First-principles data

Q: What does PBE+D3 give for Al2NP (space group P3m1, trigonal) (remark: without LO-TO splitting)?
A: The highest optical phonon frequency at Γ is 644 1/cm.

Task: estimate the DFT-PBEsol result for InAl5As6 (space group P3m1) (remark: without LO-TO splitting).
Answer: highest optical phonon frequency at Γ 377 1/cm

Q: What does SevenNet-l3i5+D3(BJ) (machine-learned potential) give for wurtzite aluminium arsenide (space group P6_3mc, hexagonal) (remark: without LO-TO splitting)?
A: The highest optical phonon frequency at Γ is 363 1/cm.
In experiments on AlAs (zinc blende, F-43m), the highest zone-centre phonon is 363 cm⁻¹ (Raman).

Task: estimate the PBE+D3(BJ) result for CdI2-type hafnium disulphide (+0.8% biaxial strain in the (0001) plane) (remark: without LO-TO splitting).
Answer: highest optical phonon frequency at Γ 329 1/cm
When unstrained HfS2 (1T, P-3m1) is measured, the highest zone-centre phonon is 337.4 cm⁻¹ (single crystal, 300 K, Raman scattering).